Calculated properties

DFT-PBE gives a (11-20)-oriented surface of ordered Cd0.5Hg0.5Te (space group P3m1) (6.9 Å thick layer) a valence band maximum below the vacuum level of 5.21 eV.

DFT-r2SCAN predicts that a (10-11)-oriented surface of TiO2 (space group P6_222) (7.8 Å thick layer) has a valence band maximum below the vacuum level of 8.26 eV. Measurements on TiO2 (anatase, I41/amd) find an ionisation energy of 7.3 eV (valence band maximum relative to vacuum).

HSE06@PBE predicts that a (11-20)-oriented surface of MgZnSSe (space group R3m) (6.0 Å thick layer) has a valence band maximum below the vacuum level of 6.66 eV.

DFT-PBEsol predicts that a (100)-oriented surface of MgGeO3 (space group C2/m) (21.3 Å thick layer) has a valence band maximum below the vacuum level of 6.62 eV.

DFT-r2SCAN gives a (10-10)-oriented surface of HgTe (space group P3_221) (17.8 Å thick layer) a valence band maximum below the vacuum level of 5.19 eV. In the lab, HgTe (F-43m) shows an ionisation energy of 5.5 eV (photoelectric threshold).

DFT-PBEsol predicts that the (100) surface of GaAl2AsSb2 (space group Imm2) (4.2 Å film) has a valence band maximum below the vacuum level of 5.23 eV.

DFT-PBE gives a (11-20)-oriented surface of ordered Sn0.25Si0.75 (space group R3m) (6.1 Å slab, dangling bonds saturated with H) a valence band maximum below the vacuum level of 4.84 eV.

DFT-r2SCAN gives a (001)-oriented surface of Si (space group Ia-3) (13.3 Å slab, dangling bonds saturated with H) a valence band maximum below the vacuum level of 4.38 eV.

DFT-PBE gives a (001)-oriented surface of Y2CdZrO6 (space group P2_1/c) (5.8 Å thick layer) a valence band maximum below the vacuum level of 5.93 eV.

r2SCAN+D3(BJ)-ATM gives a (110)-oriented surface of ordered Mg0.6Zn0.4O (space group I4/mmm) (8.5 Å thick layer) a valence band maximum below the vacuum level of 5.07 eV.

DFT-PBE predicts that a nanosheet of ordered GeS0.5Se0.5 (space group P2_1/m) (N = 2 layers) has a valence band maximum below the vacuum level of 4.64 eV. In the lab, GeS0.5Se0.5 (alloy, Pnma) shows an ionisation energy of 5.6 eV (XPS).

PBE+D3(BJ) gives a nanosheet of In4Ga2Se5S (space group Cm) (1L) (remark: doubtful) a valence band maximum below the vacuum level of 6.01 eV.

revPBE gives a (010)-oriented surface of double perovskite MgLa2TiO6 (5.6 Å thick layer) a valence band maximum below the vacuum level of 4.96 eV.

HSE06@PBE gives a sheet of MgPb3I8 (space group P2/m) (1 layer) a valence band maximum below the vacuum level of 6.62 eV.

rSCAN predicts that the (001) surface of β-TaNO (space group P21/c) (7.7 Å film) has a valence band maximum below the vacuum level of 7.24 eV.

PBEsol+D3(BJ) predicts that a nanosheet of Al3Se2S has a valence band maximum below the vacuum level of 5.87 eV.

PBE0@PBE predicts that a (001)-oriented surface of scheelite ZrGeO4 (7.9 Å thick layer) has a valence band maximum below the vacuum level of 9.20 eV.

HSE06@PBE predicts that a (11-20)-oriented surface of wurtzite BN (6.4 Å thick layer) has a valence band maximum below the vacuum level of 7.29 eV.

HSE06@PBE predicts that a (11-20)-oriented surface of Sn2GeSeTe2 (space group P3m1) (8.5 Å thick layer) has a valence band maximum below the vacuum level of 4.73 eV.

DFT-PBEsol gives the (100) surface of CuAlO2 (space group Pna21) (7.8 Å film) a valence band maximum below the vacuum level of 5.28 eV.

rev-vdW-DF2 predicts that a (110)-oriented surface of periclase (MgO) (4.5 Å thick layer) has a valence band maximum below the vacuum level of 4.63 eV. When MgO (Fm-3m) is measured, the ionisation energy is 6.7 eV (MIES).

HSE06@PBE predicts that a (001)-oriented surface of rock-salt NaH (21.6 Å thick layer) has a valence band maximum below the vacuum level of 4.92 eV.

DFT-PBE gives a (010)-oriented surface of Cd2ZnSTe2 (space group Cm) (6.6 Å thick layer) a valence band maximum below the vacuum level of 5.50 eV.

DFT-r2SCAN predicts that a (11-20)-oriented surface of 2H-AlP (3.9 Å thick layer) has a valence band maximum below the vacuum level of 6.22 eV.